When Al2GaAs3 (I-4m2) (on the lattice of GaAl2P3) is calculated with DFT (PBEsol), the bulk modulus B0 is 115 GPa.

We ran DFT-LDA on 1T-SnSe2 (P-3m1) and found that its bulk modulus B0 is 44 GPa.

When Ti3C2Si (P6_3/mmc) is calculated with r2SCAN meta-GGA, the bulk modulus B0 is 192 GPa. Experiment gives it a bulk modulus of 187 GPa (polycrystal).

When β-HgS (F-43m) is calculated with r2SCAN meta-GGA, the bulk modulus B0 is 58 GPa. In the lab, HgS (phase not stated) shows a bulk modulus of 68.6 GPa.